Relaxed structures from a DFT study of Au on Ti's site in Pb2ZrTiO6 (R3m)

They can include metastable forms and reference structures, such as a clean host or a free molecule. Learned potentials proposed many of the starting structures, and made any amorphous part.

A periodic cell (1 Au, 36 O, 12 Pb, 5 Ti and 6 Zr atoms, charge -1, net moment 2 μB), relaxed in HSE06 with forces of up to 0.14 eV/Å left:
60
Lattice="5.7339 -6.621 -4.7477 -2.867 8.2762 -4.7477 5.7339 6.621 4.7477" pbc="T T T"
O 4.404 2.246 -7.721
Au 2.866 1.66 -6.326
O 5.876 -1.717 -5.27
O 4.335 0.546 -5.261
O 3.041 3.492 -5.259
O 7.108 5.678 -5.347
O 1.389 5.778 -5.279
O 4.279 5.95 -5.266
Pb 2.962 -1.578 -4.764
Pb 5.646 3.341 -4.758
Pb 0.043 3.235 -4.745
Pb 2.878 8.263 -4.745
Zr 8.599 4.902 -3.901
Zr 5.769 0.01 -3.838
Zr 2.849 4.974 -3.829
O 8.381 6.649 -2.974
O 7.311 9.276 -2.989
O 4.296 -0.986 -2.866
O 7.343 -0.801 -2.86
O 5.581 1.75 -2.873
O 1.391 3.987 -2.855
O 7.124 3.966 -2.876
O 4.443 4.211 -2.859
O 2.765 6.761 -2.86
O 4.314 8.953 -2.855
O 1.605 9.179 -2.893
Pb 5.734 -3.299 -2.395
Pb 2.927 1.621 -2.43
Pb 8.682 1.686 -2.426
Pb -0.053 6.629 -2.405
Pb 5.746 6.666 -2.422
Ti 2.87 -1.673 -1.48
Ti 8.596 -1.636 -1.472
Ti 0.022 3.315 -1.47
Ti 5.754 3.346 -1.499
Ti 2.858 8.241 -1.482
O 2.999 0.021 -0.627
O 8.726 0.018 -0.583
O 1.366 2.36 -0.582
O 7.092 2.416 -0.562
O 4.254 2.571 -0.599
O 9.969 2.598 -0.59
O 5.783 4.952 -0.558
O 1.391 7.518 -0.568
O 2.964 9.929 -0.584
O 4.261 12.515 -0.563
O 4.167 7.351 -0.52
O 6.903 7.56 -0.52
Pb 2.879 4.979 0.013
Zr 2.916 1.675 0.837
Zr 8.56 1.714 0.852
Zr 5.747 6.596 0.902
O 2.744 3.384 1.88
O 8.501 3.428 1.901
O 4.27 5.618 1.889
O 7.316 5.854 1.884
O 5.548 8.361 1.887
O 4.417 10.808 1.895
Pb 5.699 3.305 2.325
Pb 5.736 6.624 4.692

A periodic cell (1 Au, 36 O, 12 Pb, 5 Ti and 6 Zr atoms, charge +1), relaxed in DD-RSH-CAM with forces of up to 0.17 eV/Å left:
60
Lattice="5.7339 -6.621 -4.7477 -2.867 8.2762 -4.7477 5.7339 6.621 4.7477" pbc="T T T"
O 4.216 2.423 -7.628
Au 2.857 1.647 -6.406
O 5.73 -1.674 -5.323
O 4.284 0.805 -5.331
O 2.866 3.296 -5.319
O 1.412 5.794 -5.323
O 4.302 5.797 -5.325
O 7.158 5.802 -5.327
Pb 2.87 -1.61 -4.736
Pb 0.012 3.286 -4.733
Pb 5.692 3.294 -4.736
Pb 2.879 8.264 -4.73
Zr 5.74 0 -3.852
Zr 2.85 4.948 -3.865
Zr 8.588 4.923 -3.874
O 4.212 -0.89 -2.876
O 7.221 -0.888 -2.873
O 5.699 1.751 -2.877
O 1.337 4.076 -2.869
O 4.379 4.102 -2.874
O 7.08 4.072 -2.871
O 2.868 6.687 -2.883
O 8.592 6.709 -2.88
O 1.505 9.029 -2.885
O 4.212 9.037 -2.886
O 7.245 9.065 -2.876
Pb 5.744 -3.218 -2.409
Pb 2.866 1.641 -2.416
Pb 8.625 1.658 -2.401
Pb 0.05 6.58 -2.399
Pb 5.625 6.563 -2.42
Ti 2.86 -1.667 -1.486
Ti 8.608 -1.665 -1.474
Ti -0.008 3.305 -1.486
Ti 5.739 3.299 -1.497
Ti 2.851 8.287 -1.483
O 2.816 -0.012 -0.589
O 8.612 -0.011 -0.585
O 1.387 2.44 -0.577
O 4.287 2.473 -0.57
O 7.143 2.465 -0.563
O 10.037 2.452 -0.583
O 5.705 4.944 -0.588
O 1.431 7.443 -0.582
O 4.27 7.438 -0.59
O 7.162 7.444 -0.573
O 2.86 9.924 -0.572
O 4.28 12.429 -0.582
Pb 2.864 4.966 0.019
Zr 2.906 1.667 0.86
Zr 8.568 1.672 0.872
Zr 5.719 6.612 0.865
O 2.85 3.401 1.858
O 8.571 3.4 1.87
O 4.222 5.742 1.872
O 7.22 5.733 1.872
O 5.703 8.353 1.871
O 4.363 10.698 1.87
Pb 5.761 3.352 2.342
Pb 5.766 6.66 4.589

A periodic cell (1 Au, 36 O, 12 Pb, 5 Ti and 6 Zr atoms, net moment 1 μB), relaxed in DD-RSH-CAM with forces of up to 0.16 eV/Å left:
60
Lattice="5.7339 -6.621 -4.7477 -2.867 8.2762 -4.7477 5.7339 6.621 4.7477" pbc="T T T"
O 4.368 2.332 -7.816
Au 2.859 1.65 -6.382
O 5.708 -1.681 -5.333
O 4.28 0.775 -5.311
O 2.93 3.337 -5.324
O 1.405 5.802 -5.323
O 4.271 5.812 -5.319
O 7.114 5.781 -5.294
Pb 2.898 -1.645 -4.746
Pb 5.649 3.337 -4.733
Pb 2.996 8.243 -4.738
Zr 5.725 0.011 -3.875
Zr 8.583 4.947 -3.874
Zr 2.83 4.963 -3.868
O 4.175 -0.917 -2.899
O 7.179 -0.901 -2.894
O 5.64 1.742 -2.884
O 1.314 4.027 -2.888
O 4.347 4.081 -2.893
O 7.049 4.053 -2.867
O 2.835 6.701 -2.887
O 1.555 9.045 -2.891
O 4.249 9.013 -2.868
O 7.258 9.088 -2.852
O 8.552 6.667 -2.818
Pb 5.906 -3.232 -2.419
Pb 2.981 1.708 -2.446
Pb 8.705 1.701 -2.405
Pb 5.67 6.634 -2.355
Pb -0.01 6.689 -2.419
Ti 2.917 -1.662 -1.502
Ti 8.659 -1.649 -1.466
Ti 0.008 3.325 -1.495
Ti 5.779 3.32 -1.499
Ti 2.83 8.279 -1.485
O 2.834 -0.005 -0.644
O 8.557 -0.008 -0.567
O 1.373 2.432 -0.6
O 4.282 2.469 -0.628
O 9.996 2.497 -0.571
O 5.663 4.918 -0.56
O 1.387 7.447 -0.593
O 2.887 9.921 -0.57
O 4.267 12.459 -0.557
O 7.126 2.476 -0.548
O 4.156 7.378 -0.548
O 6.896 7.449 -0.509
Pb 0.281 0.065 -0.176
Pb 2.84 5.043 0.009
Pb 5.745 9.824 0.02
Zr 3.001 1.717 0.842
Zr 8.646 1.646 0.873
Zr 5.704 6.575 0.909
O 2.774 3.393 1.881
O 8.49 3.393 1.877
O 4.125 5.713 1.894
O 7.18 5.701 1.889
O 5.583 8.336 1.896
O 4.33 10.683 1.875
Pb 5.936 3.316 2.347

A periodic cell (1 Au, 36 O, 12 Pb, 5 Ti and 6 Zr atoms, charge -1), relaxed in DD-RSH-CAM with forces of up to 0.13 eV/Å left:
60
Lattice="5.7339 -6.621 -4.7477 -2.867 8.2762 -4.7477 5.7339 6.621 4.7477" pbc="T T T"
O 1.61 2.533 -7.62
Au 2.888 1.69 -6.34
O 5.738 -1.683 -5.307
O 4.274 0.761 -5.27
O 2.969 3.373 -5.272
O 1.446 5.808 -5.323
O 7.125 5.782 -5.266
O 4.274 5.869 -5.303
Pb 2.979 -1.665 -4.755
Pb 5.651 3.384 -4.721
Pb 2.991 8.258 -4.743
Zr 5.748 0.037 -3.9
Zr 2.827 4.97 -3.856
Zr 8.606 4.976 -3.839
O -1.121 8.79 -3.265
O 4.261 -0.992 -2.94
O 7.208 -0.866 -2.896
O 5.622 1.754 -2.883
O 1.334 4.016 -2.867
O 4.377 4.144 -2.887
O 7.078 4.056 -2.852
O 2.801 6.736 -2.876
O 1.667 9.165 -2.931
O 8.545 6.692 -2.786
O 4.334 8.979 -2.807
Pb 3.046 1.682 -2.482
Pb -0.071 6.752 -2.475
Pb 5.875 -3.161 -2.395
Pb 8.747 1.717 -2.398
Pb 3.053 11.531 -2.36
Pb 5.678 6.682 -2.319
Ti 2.936 -1.642 -1.503
Ti 0.043 3.347 -1.481
Ti 5.806 3.352 -1.483
Ti 2.825 8.274 -1.486
Ti 8.671 -1.64 -1.447
O 3.043 0.03 -0.757
O 4.298 2.524 -0.678
O 8.604 0.017 -0.557
O 1.383 2.441 -0.58
O 1.323 7.532 -0.631
O 2.926 9.964 -0.571
O 7.124 2.482 -0.519
O 9.982 2.562 -0.54
O 5.676 4.924 -0.524
O 4.001 7.324 -0.476
O 6.596 7.53 -0.462
O 4.297 12.54 -0.515
Pb 0.26 0.075 -0.106
Pb 2.866 5.092 0.01
Pb 5.767 9.758 0.014
Zr 3.043 1.781 0.808
Zr 8.67 1.651 0.892
Zr 5.727 6.552 0.983
O 2.782 3.399 1.933
O 8.504 3.388 1.902
O 4.12 5.695 1.917
O 7.272 5.747 1.905
O 4.324 10.72 1.921
O 5.527 8.346 1.952

A periodic cell (1 Au, 36 O, 12 Pb, 5 Ti and 6 Zr atoms, charge -2, net moment 1 μB), relaxed in DD-RSH-CAM with forces of up to 0.11 eV/Å left:
60
Lattice="5.7339 -6.621 -4.7477 -2.867 8.2762 -4.7477 5.7339 6.621 4.7477" pbc="T T T"
Pb 2.842 1.676 -9.303
O 4.313 2.389 -7.661
Au 3.313 1.905 -5.551
O 4.378 0.245 -5.397
O 2.427 3.67 -5.379
O 7.098 5.713 -5.375
O 5.918 -1.775 -5.268
O 4.307 5.814 -5.283
O 1.423 6.006 -5.293
Pb 2.951 -1.594 -4.79
Pb 0.167 3.184 -4.785
Pb 5.934 3.351 -4.732
Zr 5.8 -0.024 -3.852
Zr 8.704 4.882 -3.911
Zr 2.918 5.023 -3.833
O 8.407 6.594 -3.029
O 1.509 9.097 -2.95
O 7.086 9.067 -3.04
O 4.252 -0.922 -2.901
O 7.31 -0.913 -2.887
O 5.716 1.723 -2.936
O 1.357 4.068 -2.895
O 4.353 4.051 -2.886
O 7.073 4.059 -2.915
O 2.781 6.765 -2.859
O 4.178 9.068 -2.809
Pb 5.415 -3.33 -2.498
Pb 6.192 6.89 -2.475
Pb 8.755 1.605 -2.387
Pb 2.91 1.705 -2.357
Pb 0.034 6.614 -2.436
Ti 8.526 -1.663 -1.477
Ti 2.822 -1.638 -1.496
Ti 0.023 3.316 -1.492
Ti 5.747 3.379 -1.515
Ti 2.915 8.225 -1.504
O 2.936 0.042 -0.632
O 8.566 0.003 -0.609
O 1.478 2.452 -0.619
O 4.323 2.489 -0.634
O 7.143 2.5 -0.623
O 10.039 2.516 -0.573
O 1.366 7.46 -0.628
O 2.711 9.92 -0.596
O 4.309 12.422 -0.565
O 5.735 4.92 -0.531
O 4.153 7.458 -0.461
O 7.001 7.527 -0.461
Pb 5.547 -0.039 -0.048
Pb 2.887 4.979 0.002
Zr 8.432 1.688 0.843
Zr 2.842 1.681 0.855
Zr 5.749 6.58 0.912
O 2.942 3.419 1.842
O 8.703 3.385 1.934
O 4.222 5.723 1.894
O 7.284 5.741 1.875
O 5.671 8.349 1.895
O 4.387 10.746 1.977
Pb 5.524 3.311 2.328

A periodic cell (1 Au, 36 O, 12 Pb, 5 Ti and 6 Zr atoms, charge -3), relaxed in DD-RSH-CAM with forces of up to 0.16 eV/Å left:
60
Lattice="5.7339 -6.621 -4.7477 -2.867 8.2762 -4.7477 5.7339 6.621 4.7477" pbc="T T T"
Pb 2.879 1.676 -9.363
O 4.291 2.513 -7.817
Au 2.321 1.963 -5.362
O 5.724 -1.697 -5.311
O 4.7 0.92 -5.284
O 3.321 3.679 -5.345
O 1.419 5.805 -5.283
O 7.164 5.849 -5.344
O 4.304 6.018 -5.294
Pb 5.556 3.094 -4.836
Zr 5.719 -0.062 -3.86
Zr 8.468 4.883 -3.925
Zr 2.831 5.019 -3.821
O 8.778 6.608 -3.057
O 7.044 8.89 -3.094
O 4.206 9.11 -2.984
O 7.252 -0.973 -2.917
O 4.16 -0.863 -2.883
O 5.833 1.697 -2.875
O 4.329 3.997 -2.859
O 1.354 4.084 -2.893
O 2.967 6.767 -2.865
O 7.052 4.152 -2.767
O 1.51 9.02 -2.78
Pb 6.054 -3.428 -2.5
Pb 8.472 1.672 -2.452
Pb -0.46 6.802 -2.522
Pb 5.837 6.855 -2.515
Pb 2.796 1.693 -2.34
Ti 2.944 -1.663 -1.479
Ti 8.607 -1.629 -1.518
Ti -0.018 3.353 -1.508
Ti 5.685 3.385 -1.518
Ti 2.856 8.228 -1.505
O 8.482 0.078 -0.716
O 4.431 7.532 -0.655
O 2.868 -0.04 -0.575
O 4.297 2.398 -0.616
O 1.435 2.542 -0.621
O 7.146 2.517 -0.624
O 10.037 2.514 -0.611
O 7.066 6.867 -0.627
O 2.961 9.928 -0.604
O 4.354 12.346 -0.633
O 5.537 4.803 -0.449
O 1.72 7.376 -0.419
Pb 5.903 -0.045 -0.051
Pb 2.825 5.025 -0.049
Pb 8.508 5.038 -0.014
Pb 5.549 10.026 -0.008
Zr 8.592 1.751 0.784
Zr 3.019 1.648 0.867
Zr 5.667 6.631 0.898
O 4.124 5.742 1.816
O 5.719 8.377 1.843
O 4.349 10.709 1.846
O 2.763 3.371 1.918
O 8.539 3.419 1.873
O 7.174 5.689 1.869
Pb 5.934 3.378 2.32

A periodic cell (1 Au, 36 O, 12 Pb, 5 Ti and 6 Zr atoms, charge -1, net moment 2 μB), relaxed in DD-RSH-CAM with forces of up to 0.18 eV/Å left:
60
Lattice="5.7339 -6.621 -4.7477 -2.867 8.2762 -4.7477 5.7339 6.621 4.7477" pbc="T T T"
O 4.347 2.34 -7.729
Pb 2.855 4.988 -7.084
Au 2.861 1.663 -6.322
O 7.143 5.744 -5.36
O 5.79 -1.713 -5.293
O 4.392 0.625 -5.263
O 2.943 3.507 -5.257
O 1.42 5.836 -5.294
O 4.31 5.887 -5.288
Pb 2.98 -1.56 -4.719
Pb 5.638 3.349 -4.72
Pb 2.884 8.257 -4.721
Zr 8.595 4.892 -3.904
Zr 5.78 0.018 -3.829
Zr 2.84 4.981 -3.817
O 8.5 6.642 -2.979
O 7.249 9.174 -2.997
O 4.259 -0.904 -2.868
O 7.305 -0.874 -2.868
O 5.663 1.763 -2.881
O 7.069 4.044 -2.888
O 1.342 4.052 -2.864
O 4.401 4.146 -2.866
O 2.84 6.766 -2.87
O 4.255 9.024 -2.881
O 1.56 9.092 -2.903
Pb 2.93 1.61 -2.394
Pb 8.709 1.687 -2.401
Pb -0.05 6.651 -2.356
Pb 5.744 6.664 -2.362
Pb 2.819 11.575 -2.377
Ti 2.864 -1.675 -1.482
Ti 8.595 -1.631 -1.481
Ti 0.027 3.316 -1.476
Ti 5.755 3.339 -1.502
Ti 2.859 8.243 -1.491
O 2.919 0.016 -0.635
O 8.653 0.021 -0.601
O 1.412 2.429 -0.602
O 4.293 2.499 -0.616
O 7.143 2.48 -0.593
O 10.007 2.527 -0.609
O 5.717 4.945 -0.571
O 4.213 7.415 -0.551
O 1.433 7.451 -0.581
O 2.885 9.931 -0.612
O 4.294 12.441 -0.59
O 6.944 7.469 -0.517
Pb 2.878 4.984 0.037
Pb 5.769 9.841 0.035
Zr 2.917 1.677 0.843
Zr 8.556 1.72 0.858
Zr 5.745 6.583 0.908
O 2.84 3.395 1.863
O 8.602 3.444 1.881
O 4.22 5.687 1.876
O 7.283 5.778 1.876
O 5.632 8.357 1.877
O 4.38 10.717 1.872
Pb 5.733 6.622 4.739

A periodic cell (36 O, 12 Pb, 6 Ti and 6 Zr atoms), relaxed in HSE06:
60
Lattice="5.7339 -6.621 -4.7477 -2.867 8.2762 -4.7477 5.7339 6.621 4.7477" pbc="T T T"
O 4.206 2.393 -7.6
Ti 2.882 1.665 -6.22
O 5.739 -1.653 -5.318
O 4.254 0.815 -5.296
O 2.835 3.312 -5.314
O 1.416 5.791 -5.317
O 4.297 5.817 -5.296
O 7.141 5.785 -5.313
Pb 2.904 -1.648 -4.73
Pb 0.036 3.301 -4.73
Pb 5.769 3.312 -4.738
Pb 2.774 8.278 -4.741
Pb 8.518 8.283 -4.74
Zr 5.753 0.007 -3.851
Zr 2.876 4.967 -3.853
Zr 8.613 4.966 -3.853
O 4.249 -0.897 -2.871
O 7.271 -0.863 -2.863
O 5.704 1.758 -2.864
O 1.349 4.07 -2.873
O 4.366 4.089 -2.857
O 7.07 4.089 -2.876
O 2.781 6.723 -2.864
O 8.502 6.715 -2.864
O 1.496 9.088 -2.878
O 7.231 9.083 -2.879
O 4.198 9.035 -2.848
Pb 5.601 -3.289 -2.408
Pb 2.917 1.692 -2.405
Pb 8.66 1.665 -2.404
Pb 5.822 6.617 -2.406
Pb 0.056 6.653 -2.401
Ti 2.822 -1.651 -1.47
Ti 8.564 -1.655 -1.471
Ti 0.001 3.319 -1.471
Ti 5.742 3.309 -1.473
Ti 2.889 8.275 -1.477
O 2.912 0 -0.565
O 8.64 0.002 -0.566
O 1.418 2.478 -0.565
O 4.303 2.499 -0.557
O 7.152 2.484 -0.56
O 10.039 2.494 -0.559
O 5.742 4.969 -0.57
O 1.403 7.476 -0.571
O 7.136 7.48 -0.567
O 2.828 9.935 -0.567
O 4.249 7.439 -0.543
O 4.296 12.442 -0.546
Pb 2.898 4.974 0.016
Zr 2.815 1.656 0.893
Zr 8.553 1.654 0.898
Zr 5.754 6.617 0.896
O 2.891 3.407 1.885
O 8.622 3.409 1.885
O 4.238 5.732 1.878
O 7.275 5.76 1.89
O 5.69 8.37 1.882
O 4.369 10.711 1.895
Pb 5.61 3.291 2.336

A periodic cell (1 Au, 36 O, 12 Pb, 5 Ti and 6 Zr atoms, charge -2, net moment 1 μB), relaxed in HSE06 with forces of up to 0.14 eV/Å left:
60
Lattice="5.7339 -6.621 -4.7477 -2.867 8.2762 -4.7477 5.7339 6.621 4.7477" pbc="T T T"
Pb 2.878 1.669 -9.345
O 4.311 2.483 -7.782
Au 2.417 1.894 -5.561
O 3.289 3.669 -5.411
O 5.699 -1.675 -5.304
O 1.436 5.838 -5.272
O 7.17 5.82 -5.321
O 4.326 5.983 -5.251
O 4.48 0.955 -5.215
Pb 5.568 3.194 -4.813
Zr 8.503 4.886 -3.919
Zr 5.723 -0.019 -3.843
Zr 2.819 5.022 -3.837
O 8.796 6.605 -3.021
O 4.175 -0.852 -2.87
O 7.226 -0.928 -2.861
O 4.346 4.02 -2.902
O 1.361 4.065 -2.89
O 7.114 8.956 -2.892
O 4.197 9.125 -2.942
O 5.838 1.724 -2.847
O 7.058 4.168 -2.767
O 2.969 6.749 -2.84
O 1.516 9.018 -2.812
Pb 5.989 -3.339 -2.53
Pb 5.745 6.652 -2.466
Pb -0.444 6.857 -2.483
Pb 2.761 1.663 -2.372
Pb 8.534 1.652 -2.426
Ti 2.932 -1.672 -1.479
Ti 8.618 -1.637 -1.472
Ti 5.706 3.336 -1.513
Ti -0.005 3.361 -1.497
Ti 2.839 8.22 -1.485
O 2.836 -0.02 -0.59
O 8.54 0.068 -0.63
O 4.298 2.395 -0.631
O 7.154 2.542 -0.571
O 10.062 2.489 -0.579
O 1.457 2.55 -0.596
O 7.114 6.839 -0.644
O 4.39 7.505 -0.606
O 2.968 9.914 -0.592
O 4.368 12.31 -0.596
O 5.493 4.849 -0.505
O 1.596 7.415 -0.446
Pb 5.871 -0.013 -0.033
Pb 2.847 5.002 -0.034
Pb 8.573 4.98 -0.035
Pb 5.545 9.972 -0.005
Zr 8.621 1.701 0.848
Zr 2.994 1.668 0.855
Zr 5.683 6.582 0.907
O 4.124 5.753 1.85
O 5.783 8.338 1.845
O 4.359 10.642 1.847
O 2.773 3.395 1.911
O 8.579 3.392 1.904
O 7.18 5.644 1.879
Pb 5.949 3.321 2.3

A periodic cell (36 O, 12 Pb, 6 Ti and 6 Zr atoms), relaxed in DD-RSH-CAM with forces of up to 0.19 eV/Å left:
60
Lattice="5.7339 -6.621 -4.7477 -2.867 8.2762 -4.7477 5.7339 6.621 4.7477" pbc="T T T"
O 4.19 2.407 -7.611
Ti 2.883 1.659 -6.226
O 5.738 -1.666 -5.325
O 4.267 0.82 -5.313
O 2.813 3.301 -5.325
O 1.428 5.806 -5.324
O 4.304 5.797 -5.304
O 7.144 5.785 -5.323
Pb 2.919 -1.654 -4.707
Pb 0.056 3.287 -4.71
Pb 5.802 3.303 -4.72
Pb 2.742 8.264 -4.742
Pb 8.506 8.274 -4.72
Zr 8.627 4.958 -3.854
Zr 5.759 0.007 -3.845
Zr 2.889 4.958 -3.849
O 4.249 -0.89 -2.879
O 7.269 -0.89 -2.869
O 5.733 1.752 -2.87
O 1.349 4.073 -2.879
O 4.364 4.069 -2.86
O 7.069 4.099 -2.877
O 2.804 6.719 -2.869
O 8.524 6.706 -2.87
O 1.485 9.061 -2.891
O 7.219 9.054 -2.884
O 4.186 9.042 -2.841
Pb 5.598 -3.294 -2.387
Pb 2.928 1.692 -2.382
Pb 8.682 1.656 -2.383
Pb 5.841 6.609 -2.401
Pb 0.051 6.659 -2.373
Pb 2.722 11.552 -2.387
Ti 2.821 -1.663 -1.473
Ti 8.56 -1.659 -1.47
Ti 0.007 3.318 -1.472
Ti 5.75 3.305 -1.477
Ti 2.9 8.258 -1.483
O 2.907 -0.01 -0.573
O 8.628 -0.011 -0.574
O 1.435 2.483 -0.577
O 4.319 2.479 -0.569
O 7.168 2.497 -0.561
O 10.057 2.47 -0.571
O 5.742 4.956 -0.578
O 1.417 7.448 -0.579
O 4.261 7.44 -0.557
O 7.153 7.454 -0.579
O 2.802 9.924 -0.573
O 4.31 12.422 -0.55
Pb 2.894 4.972 0.035
Zr 2.811 1.65 0.891
Zr 8.54 1.642 0.902
Zr 5.758 6.603 0.904
O 2.917 3.397 1.878
O 8.652 3.398 1.885
O 4.231 5.739 1.873
O 7.275 5.732 1.883
O 5.712 8.362 1.871
O 4.372 10.689 1.895

A periodic cell (1 Au, 36 O, 12 Pb, 5 Ti and 6 Zr atoms, charge -2, net moment 1 μB), relaxed in DD-RSH-CAM with forces of up to 0.17 eV/Å left:
60
Lattice="5.7339 -6.621 -4.7477 -2.867 8.2762 -4.7477 5.7339 6.621 4.7477" pbc="T T T"
Pb 2.877 1.682 -9.317
O 4.367 2.428 -7.781
Au 2.418 1.903 -5.553
O 3.297 3.672 -5.382
O 5.728 -1.701 -5.285
O 1.432 5.817 -5.282
O 7.16 5.798 -5.325
O 4.313 5.997 -5.289
O 4.457 0.903 -5.215
Pb 5.559 3.186 -4.788
Zr 5.722 -0.024 -3.85
Zr 8.492 4.882 -3.925
Zr 2.811 5.022 -3.826
O 8.777 6.593 -3.032
O 4.195 -0.886 -2.872
O 7.255 -0.893 -2.875
O 5.783 1.728 -2.869
O 1.37 4.053 -2.883
O 4.368 4.065 -2.901
O 2.957 6.76 -2.854
O 7.155 9.02 -2.924
O 4.232 9.097 -2.943
O 7.071 4.122 -2.782
O 1.557 9.051 -2.83
Pb 5.986 -3.299 -2.467
Pb -0.477 6.858 -2.48
Pb 8.526 1.665 -2.402
Pb 5.712 6.636 -2.424
Pb 2.756 1.652 -2.335
Ti 2.939 -1.669 -1.483
Ti 8.632 -1.626 -1.474
Ti 5.701 3.33 -1.52
Ti -0.01 3.361 -1.49
Ti 2.832 8.222 -1.49
O 2.879 -0.022 -0.607
O 8.571 0.058 -0.635
O 4.276 2.421 -0.645
O 1.436 2.508 -0.607
O 7.132 2.495 -0.594
O 10.037 2.509 -0.609
O 7.084 6.872 -0.63
O 4.356 7.457 -0.61
O 3.005 9.91 -0.598
O 4.374 12.324 -0.608
O 5.542 4.839 -0.515
O 1.577 7.443 -0.467
Pb 5.882 -0.009 -0.01
Pb 2.839 5.011 -0.009
Pb 8.554 5.009 -0.015
Pb 5.537 9.982 0.025
Zr 8.627 1.707 0.846
Zr 3.004 1.679 0.864
Zr 5.677 6.585 0.916
O 5.746 8.344 1.829
O 4.376 10.668 1.834
O 2.752 3.399 1.899
O 8.539 3.407 1.881
O 4.144 5.713 1.852
O 7.198 5.677 1.875
Pb 5.971 3.329 2.319

A periodic cell (1 Au, 36 O, 12 Pb, 5 Ti and 6 Zr atoms, charge -2, atomic moments summing to 0.9 μB), relaxed in r2SCAN:
60
Lattice="5.7339 -6.621 -4.7477 -2.867 8.2762 -4.7477 5.7339 6.621 4.7477" pbc="T T T"
Pb 2.882 1.655 -9.377
O 4.234 2.571 -7.787
Au 2.419 1.879 -5.554
O 3.272 3.679 -5.435
O 5.634 -1.632 -5.336
O 1.466 5.894 -5.259
O 7.201 5.868 -5.312
O 4.538 1.032 -5.222
O 4.362 5.957 -5.177
Pb 5.567 3.228 -4.869
Zr 8.508 4.897 -3.918
Zr 2.82 5.029 -3.851
Zr 5.728 -0.015 -3.839
O 8.849 6.609 -2.995
O 4.127 -0.782 -2.872
O 4.306 3.943 -2.892
O 1.332 4.101 -2.892
O 7.057 8.87 -2.882
O 4.14 9.179 -2.928
O 7.164 -1.006 -2.829
O 5.914 1.721 -2.806
O 3.014 6.733 -2.798
O 1.456 8.956 -2.766
O 7.03 4.232 -2.744
Pb 5.965 -3.395 -2.616
Pb 8.538 1.638 -2.469
Pb 5.77 6.648 -2.507
Pb -0.369 6.829 -2.481
Pb 2.779 1.68 -2.418
Ti 2.916 -1.668 -1.497
Ti 8.601 -1.648 -1.489
Ti 0 3.35 -1.53
Ti 5.701 3.335 -1.521
Ti 2.851 8.225 -1.488
O 2.763 -0.015 -0.57
O 8.46 0.085 -0.631
O 4.336 2.354 -0.6
O 1.496 2.623 -0.579
O 7.144 6.788 -0.643
O 4.446 7.597 -0.58
O 2.916 9.92 -0.582
O 4.383 12.263 -0.583
O 10.099 2.445 -0.543
O 7.18 2.613 -0.537
O 5.404 4.876 -0.498
O 1.637 7.363 -0.394
Pb 5.864 -0.029 -0.08
Pb 8.596 4.941 -0.092
Pb 2.84 4.986 -0.085
Pb 5.542 9.957 -0.075
Zr 8.61 1.695 0.841
Zr 2.988 1.655 0.852
Zr 5.687 6.575 0.904
O 2.829 3.388 1.942
O 8.665 3.377 1.929
O 7.145 5.573 1.894
O 4.074 5.828 1.854
O 5.853 8.326 1.885
O 4.326 10.576 1.852
Pb 5.905 3.311 2.276
